Cu2ZnGeTe4 (I-42m): theory against experiment

Lattice thermal conductivity at 300 K. Experiment gives 3.8 W/(m K) (thermal conductivity, 295 K, less the electrons' part, room-temperature lattice conductivity). Calculations give 11.07 W/(m K) with Boltzmann equation in PET-MAD, on a structure that the potential relaxed and DFT didn't, by the Boltzmann equation in a learned potential.